SnSSe (Pm) | DFT (LDA) | calculated energy gap 0.62 eV [measured: SnSSe (alloy, P-3m1): band gap = 1.59 eV (nanostructure, diffuse reflectance)]
PbSn2S3 (P-3m1), on the lattice of PbSn2Se3 | DFT-PBEsol | calculated energy gap 0.00 eV